{"formula": "La4Ag8Mg3In", "sg": "Pm-3m", "xc": "r²SCAN", "formation energy per atom [eV atom⁻¹]": -0.29}
{"formula": "ordered Mg0.25Zn0.75O", "sg": "P3m1", "xc": "HSE06@PBE", "calculated min. direct gap [eV]": 2.883, "observed": "Mg0.25Zn0.75O (alloy, P63mc): band gap 3.83 eV (film, optical absorption)"}